Calculated properties

| Formula | Symmetry | Case | experimental value | Theory | Remark | Result |
|---|---|---|---|---|---|---|
| Cr1 O4 Ta1 | Cmmm | - | - | GGA-PBE | - | atomic volume 11.1 Å^3/atom |
| α-GaPO4 | - | - | volume = 12.60 Å³/atom (173 K, diffraction) | GGA-PBEsol | - | atomic volume 13.0 Å^3/atom |
| Hf2 K1 Lu1 O6 | Pmm2 | - | - | RPBE | - | calculated direct gap Eg,dir 4.411 eV |
| N3 Ta2 V1 | P-6 | - | - | optB88-vdW | doubtful | near-Fermi-level density of states (DOS, window half-width ≈ 0.2 eV) 0.194 states/eV per atom |
| Ta1 V1 W2 | Pmmm | - | - | SCAN | - | atomic volume 15.4 Å^3/atom |
| WC-type NbN | P-6m2 | under an applied pressure of 9 GPa | - | GGA-PBEsol | - | volumetric strain -2.492 % |
| Cd3 Se1 Te2 | P3m1 | +1% axial strain along [1-100] at fixed cross-section | - | PBE0@PBE | - | calculated direct gap Eg,dir 1.566 eV |
| Ge1 Se2 | - | free-standing 2D crystal, biaxially strained in plane by +3.2% | - | HSE | - | electron affinity 5.73 eV |
| Hf2 S1 Se2 Te1 | - | free-standing 2D crystal, biaxially strained in plane by +0.8% | - | GGA-PBE | doubtful | near-Fermi-level density of states (DOS, window half-width ≈ 0.2 eV) 0.089 states/eV per atom |
| Ni2AuCuSn4 | P2/m | - | - | SevenNet-l3i5 (machine-learned potential) | - | Hill-averaged shear modulus GH 22.69 GPa; E_Hill 62.72 GPa |
| Al1 B1 N2 | P-6m2 | - | - | PBE+D3(BJ) | - | calculated band-gap energy 2.31 eV |
| L12 MnNi3 | - | - | - | GGA-PBEsol | - | bulk modulus K 202 GPa |
| Bi3 S1 Sb3 Se2 Te6 | - | free-standing 2D crystal, +3% in-plane uniaxial strain perpendicular to the shortest lattice vector | - | GGA-PBE | - | ⟨dNN⟩ 2.954 Å; thickness excluding van der Waals radii 7.307 Å; minimum first-shell distance around S 2.610 Å; maximum first-shell bond length around sulfur 2.796 Å; in-plane transverse strain -0.906 % |
| Cu2 Ni6 Pd1 Sn3 | P-3m1 | under an applied pressure of 4.5 GPa | - | WC | - | calculated band-gap energy 0.00 eV |
| Hf1 N5 Nb2 Ti2 | R3m | -3% axial strain along [11-20] at fixed cross-section | - | r²SCAN | - | near-Fermi-level density of states (DOS, window half-width ≈ 0.2 eV) 0.355 states/eV per atom; strain-induced change in total energy 16.86 meV per atom; uniaxial tensile stress (negative in compression) -17.27 GPa |
| Al1 N2 Sc1 | C2/m | - | - | r²SCAN | - | atomic volume 9.9 Å^3/atom |
| willemite-II Si3N4 | I-43d | (111) biaxial strain, ε = +1% | unstrained Si3N4 (P63/m): volume = 10.40 Å³/atom (295 K, diffraction) | GGA-PBE | - | atomic volume 9.9 Å^3/atom |
| As2 F12 K1 Rb1 | P-1 | - | - | AM05 | - | calculated band-gap energy 5.13 eV |
| K2 O3 Si1 | C2/c | - | - | rev-vdW-DF2 | doubtful | directionally averaged hole effective mass (harmonic mean) 3.530 mₑ |
| Sb | Cmmm | - | - | PET-MAD-S 1.6 (machine-learned potential) | - | total-energy difference E − E_I41/amd -112.2 meV per atom |
| Nb1 Si3 V4 | I4/mcm | (001) biaxial strain, ε = +2.4% | - | GGA-PBEsol | - | near-Fermi-level density of states (DOS, window half-width ≈ 0.4 eV) 0.772 states/eV per atom; strain-induced change in total energy 20.71 meV per atom; average in-plane normal stress (+ tensile, − compressive) 9.974 GPa |
| GeSnC2 | P-6m2 | - | - | DFT-LDA | - | lowest ω_opt(Γ) (< 0 if imaginary) -190.5 cm⁻¹ |
| hcp Fe | P63/mmc | (10-10) biaxial strain, ε = +0.75% | unstrained Fe (Im-3m): volume = 11.84 Å³/atom (diffraction) | EAM (force field) | - | atomic volume 11.8 Å^3/atom |
| Hf1 O8 Ti1 Zr2 | I-42m | (110) biaxial strain, ε = +0.75% | - | GGA-PBE | - | atomic volume 11.3 Å^3/atom |
| Ag9 Au1 In2 | Cmmm | +1.6% axial strain along [100] at fixed cross-section | - | r²SCAN | doubtful | strain-induced change in total energy 2.236 meV per atom |
| Co1 Ni2 Si6 | Immm | -1% axial strain in the [010] direction | - | r²SCAN | - | length of lattice vector a 3.794 Å; lattice parameter b 5.281 Å; c-axis length 11.39 Å; volumetric mass density 5.020 g/cc; ⟨dNN⟩ 2.299 Å; minimum first-shell distance around Co 2.291 Å |
| O4 Ti1 V1 | Cm | +1% axial strain in the [010] direction | - | GGA-PBE | - | highest spin moment of any atom 0.992 μB; strain-induced change in total energy 0.765 meV per atom; uniaxial tensile stress (negative in compression) 2.262 GPa |
| As1 In4 P1 Sb2 | Pm | +1% axial strain in the [100] direction | - | GGA-PBE | - | atomic volume 32.1 Å^3/atom |
| Br7 I1 Mg4 | Cm | - | - | GGA-PBEsol | - | ΔHf -1.55 eV/atom |
| Ge5 Si3 | P3m1 | under an applied pressure of 6 GPa | - | Tersoff (force field) | without LO-TO splitting | maximum zone-center phonon frequency (no LO-TO splitting) 544 cm⁻¹ |
| Al1 Bi1 O3 | R3m | - | - | GLLB-SC | - | me* 0.35 mₑ |
| BiSb3Te6 | - | sheet, +1.5% biaxial strain in its plane | - | PBEsol+D3(BJ) | - | IP 5.13 eV |